DFT results

Q: What does SCAN+rVV10 give for LiMgHgSb in F$\bar{4}$3m, No. 216?
A: The formation energy is -0.43 eV per atom.

Q: What does r2SCAN meta-GGA give for ScCoNiB$_2$ in I$\bar{4}$m2, No. 119?
A: The formation energy is -0.61 eV per atom.

Q: What does WC give for CuAl$_2$Si in P6$_3$/mmc, No. 194?
A: The formation energy is 0.14 eV per atom.

Task: estimate the rMS-RPBEl result for AlLa2Y in P4mm.
Answer: formation energy -0.18 eV per atom

Experiment gives Cu3Pt (Pm-3m) a formation enthalpy of -43.19 kJ/mol, or -0.1119 eV/atom (powder, direct synthesis calorimetry).
Task: estimate the OFR2 result for L12 Cu$_3$Pt.
Answer: formation energy -0.14 eV per atom

Q: What does r²SCAN+D3(BJ)-ATM+SOC give for ScAu$_2$Zn in Fm$\bar{3}$m, No. 225?
A: The formation energy is -0.67 eV per atom.

Task: estimate the r2SCAN meta-GGA result for Zn$_4$SnSiO$_8$ in I$\bar{4}$, No. 82.
Answer: formation energy -1.88 eV per atom

Q: What does AM05 give for AgCuHgSiSe$_4$ in I$\bar{4}$, No. 82?
A: The formation energy is -0.27 eV per atom.

Q: What does DFT-LDA give for LiIn$_2$BiS$_2$ in I$\bar{4}$m2, No. 119 (remark: doubtful: it includes the strain energy of another functional's geometry)?
A: The formation energy is -0.56 eV per atom.

Q: What does PET-OMat-S (machine-learned potential) give for Sn$_2$TiTe$_6$ in C2/m, No. 12 (remark: doubtful: it includes the strain energy of another functional's geometry)?
A: The formation energy is -0.30 eV per atom.

Task: estimate the WC result for Ag$_2$PS$_4$ in I$\bar{4}$2m, No. 121.
Answer: formation energy -0.14 eV per atom

Q: What does SCAN give for LaSeF in P63mc?
A: The formation energy is -3.19 eV per atom.

Task: estimate the r2SCAN meta-GGA result for TaTi$_4$C$_5$ in I4/m, No. 87.
Answer: formation energy -1.04 eV per atom

Task: estimate the optB88-vdW result for Pd$_2$Au$_2$Al in I4/mmm, No. 139.
Answer: formation energy -0.50 eV per atom

Q: What does DFT-LDA give for ordered Zr$_{0.75}$Ti$_{0.25}$S$_2$ in R$\bar{3}$m, No. 166?
A: The formation energy is -1.62 eV per atom.

When PNO (alloy, I-42d) is measured, the formation enthalpy is -371.7 kJ/mol, or -1.284 eV/atom (298 K, high-temperature solution calorimetry in sodium molybdate melt).
Task: estimate the LAK result for PNO in P3$_2$, No. 145 (remark: doubtful: it includes the strain energy of another functional's geometry).
Answer: formation energy -1.34 eV per atom

Task: estimate the DFT-LDA result for CuGeAsSe in R3m, No. 160.
Answer: formation energy -0.13 eV per atom

Q: What does DFT-LDA give for LiNbO3-type ZnGeO$_3$ in R3c, No. 161 (remark: doubtful: it includes the strain energy of another functional's geometry)?
A: The formation energy is -1.85 eV per atom.

Experimentally, LaPt (Cmcm) has a formation enthalpy of -199 kJ/mol (298 K, high temperature calorimetry).
Task: estimate the HSE06 hybrid DFT result for LaPt in Cmcm (remark: doubtful: it includes the strain energy of another functional's geometry).
Answer: formation energy -1.28 eV per atom

Q: What does r²SCAN+rVV10 give for TaVGe in P4/nmm, No. 129?
A: The formation energy is -0.45 eV per atom.

Q: What does r2SCAN meta-GGA give for InAlPAs in R3m, No. 160?
A: The formation energy is -0.51 eV per atom.

Q: What does AM05 give for LiBaSb in P$\bar{6}$m2, No. 187?
A: The formation energy is -0.89 eV per atom.

Q: What does DFT-LDA give for NaLi$_2$Sb in R3m, No. 160?
A: The formation energy is -0.54 eV per atom.

Q: What does vdW-DF-cx give for SrCu$_2$Zn in R$\bar{3}$m, No. 166 (remark: doubtful: it includes the strain energy of another functional's geometry)?
A: The formation energy is -0.13 eV per atom.